formula & space group & system & method & remark & result & experiment \\
\hline
tetragonal strontium peroxide & #139 & - & r2SCAN+rVV10 & - & density ρ 4.83 g/cm³; formation energy with respect to competing phases -113 meV atom⁻¹; cohesion energy 4.71 eV/atom & density 4.78 g/cm³ (tetragonal, 298 K) \\
orthorhombic Sc$_{2}$Se & #62 & - & r2SCAN & the magnetic order is undecided & highest magnetic moment on any atom 0.19 μB; μ_0M_s 0.12 T; modulus of the electron spin polarization P(E$_{F}$) 20 %; min(E$_{non}$-FM) − E$_{FM}$ 3 meV per magnetic atom & - \\
chalcopyrite CdGeP2 & I-42d & - & HSE06 & - & lattice contribution to the thermal conductivity at 300 K, maximum over all directions (Boltzmann transport, HSE06) 15.55 W m-1 K-1 & - \\
tetragonal BaCuTeF & #129 & - & r2SCAN+rVV10 & - & density ρ 6.40 g/cm³; formation energy with respect to competing phases -13 meV atom⁻¹; cohesion energy 4.60 eV/atom & - \\
orthorhombic Ca$_{2}$InSbN$_{4}$ & #31 & - & HSE06 & - & HSE06 lattice thermal conductivity in the a direction at 300 K from the phonon BTE 23.38 W m-1 K-1; lattice thermal conductivity along the b axis at 300 K from the Boltzmann transport equation with HSE06 12.65 W m-1 K-1; lattice thermal conductivity along the c axis at 300 K (BTE, HSE06) 19.64 W m-1 K-1; Λ at κ$_{cum}$/κ$_{L}$ = 0.5 (HSE06 phonon BTE, 300 K) 94.4 nm; directionally averaged lattice thermal conductivity κ$_{L}$ of the isotopically pure crystal at 300 K from the HSE06 phonon BTE 18.78 W m-1 K-1; HSE06-BTE ratio of four-phonon to total scattering for heat-conducting modes at T = 300 K 4.2 % & - \\
rhombohedral Al$_{3}$VO$_{6}$ & #146 & - & derived from Berry phases for the Born charges (r2SCAN+U) & - & largest principal Born effective charge of V 3.53 e & - \\
orthorhombic BaLu$_{2}$O$_{4}$ & #62 & - & PBE0 & - & volume 14.9 Å^3/atom & - \\
orthorhombic Y$_{3}$NiGe$_{2}$ & #62 & - & PBEsol & - & magnetic moment per atom 0.00 μ_B/atom & - \\
tetragonal Nb$_{5}$Bi & #131 & (100) slab & r2SCAN & - & surface energy 1.95 J/m2 & - \\
monoclinic Tl$_{2}$BiSbTe$_{4}$ & #10 & - & phonons at Γ and the response to a field (r2SCAN+rVV10) & - & static permittivity entered in the AMSET transport calculation 151.7; effective POP energy 14 meV & - \\
monoclinic LiTi$_{2}$S$_{4}$ & #12 & - & phonons alone in r2SCAN, at 300 K & - & electronic mean free path ℓ at T = 300 K from r²SCAN, with any spin–orbit coupling correction included 3.0 nm; phonon-limited electrical resistivity at 300 K (r2SCAN, including any spin-orbit correction) 75.82 uOhm cm & - \\
orthorhombic HgZn$_{2}$S$_{3}$ & #43 & - & r2SCANh & - & ΔE$_{f}$ -0.75 eV/atom & - \\
cubic NaEuIrH$_{6}$ & #216 & - & r2SCAN & without spin-orbit coupling & computed band gap 0.16 eV & - \\
tetragonal BaZnSn$_{3}$ & #107 & (100) slab & r2SCAN & - & surface energy 0.41 J/m2 & - \\
chalcopyrite zinc germanium arsenide & - & - & r2SCAN+rVV10 & - & volume 22.3 Å^3/atom & volume 22.40 Å³/atom (diffraction) \\
orthorhombic BaLaAlO$_{4}$ & #19 & - & r2SCAN, quasi-harmonic to first order & - & mean linear thermal expansion coefficient at 300 K from r2SCAN 10.8 ×10⁻⁶ K⁻¹; mean α$_{L}$ (r²SCAN, 300–1000 K) 11.9 ×10⁻⁶ K⁻¹; r2SCAN Grüneisen parameter γ at 300 K 1.63; r2SCAN thermal pressure coefficient at 300 K 3.57 MPa/K & - \\
triclinic Cu$_{2}$ZnSiSe$_{3}$S & #1 & bands: hse06, direction: fastest, kelvin: 300, field: 20, length: 50, mass: 0.18, screening: 0.038 & ensemble Monte Carlo (on r2SCAN's valleys corrected by HSE06, with an input set by hand) & with an input chosen by hand & peak drift velocity v$_{p}$ of electrons 1.36 10⁷ cm/s; field strength at which the electron drift velocity rises to 90% of its maximum 29 kV/cm; threshold field E$_{th}$ for peak electron velocity 41 kV/cm; drop in electron drift velocity from its peak to its value at twice the peak field 22 %; electron drift velocity v$_{d}$ at E = 20 kV/cm 0.99 10⁷ cm/s; average carrier energy for electrons under a 20 kV/cm applied field 0.063 eV & - \\
hexagonal NbVInC & #186 & (10$\bar{1}$0) slab & PBEsol & - & E$_{vac}$ − E$_{F}$ 4.13 eV & - \\
tetragonal Ba$_{3}$InN & #127 & - & r2SCAN & - & shear modulus μ 17 GPa; elastic modulus (E) 43 GPa & - \\
TiNb4Mo3 & Pmmm & (112) surface & r2SCAN & - & surface energy 2.50 J/m2 & - \\
tetragonal Zn$_{2}$PbSiAs$_{4}$ & #82 & temperature: 900, bands: hse06, doping: 19 & Boltzmann transport with scattering in proportion to the density of states (r2SCAN's bands fitted to HSE06's, with spin-orbit coupling) & - & thermopower at n = 10¹⁹ cm⁻³ and T = 900 K with a scattering rate proportional to the density of states -247 μV/K; thermopower at 900 K for 10¹⁹ cm⁻³ hole doping with a scattering rate proportional to the density of states 236 μV/K & - \\
monoclinic Y$_{3}$Se$_{4}$ & #12 & - & r2SCAN+rVV10 & - & absolute reflectance anisotropy between polarizations at 633 nm 5 points; imaginary part of the interband dielectric function averaged over 800–2500 nm 4.5; average C$_{abs}$/V of a small sphere in water (λ = 700–1350 nm) 20.4 μm² per μm³; average C$_{abs}$/V of a small sphere in water (λ = 400–700 nm) 3.7 μm² per μm³ & - \\
monoclinic yttrium oxytelluride & #15 & temperature: 300 & HSE06 & - & lattice thermal conductivity along the c axis at 300 K (BTE, HSE06) 6.09 W m-1 K-1 & - \\
monoclinic Sc$_{5}$AsS$_{5}$ & #12 & - & r2SCAN & - & density ρ 3.52 g/cm³; formation energy with respect to competing phases 10 meV atom⁻¹; cohesion energy 5.51 eV/atom; density of states at the Fermi level 0.31 per eV per atom & - \\
PaSc2Fe & Cmcm & - & r2SCAN & - & bulk elastic modulus 73 GPa & - \\
tetragonal Zr$_{5}$In$_{4}$Al & #123 & (105) slab & r2SCAN & - & surface energy 1.40 J/m2 & - \\
ferroelectric LiNbO3 & R3c & - & HSE06 & - & computed smallest direct gap 5.10 eV; computed band gap with SOC 4.99 eV & smallest direct gap 3.8 eV (single crystal, optical absorption), band gap 4.19 eV (ultraviolet reflectivity) \\
CdBe3Se4 & R3m & (11-20) surface & r2SCAN & - & surface energy 0.27 J/m2 & - \\
LuZr2N3 & Immm & (010) surface & r2SCAN & - & surface energy 1.54 J/m2 & - \\
orthorhombic Sr$_{2}$Ga$_{3}$ & #63 & - & r2SCAN & - & computed band gap 0.00 eV & - \\
Sc4RhAl3 & Im-3m & spin-orbit: if heavy & linear response in r2SCAN & - & EPC constant λ 0.12 & - \\
α-gallium phosphate & - & - & r2SCAN+rVV10 & - & shear modulus μ 29 GPa; elastic modulus (E) 72 GPa & - \\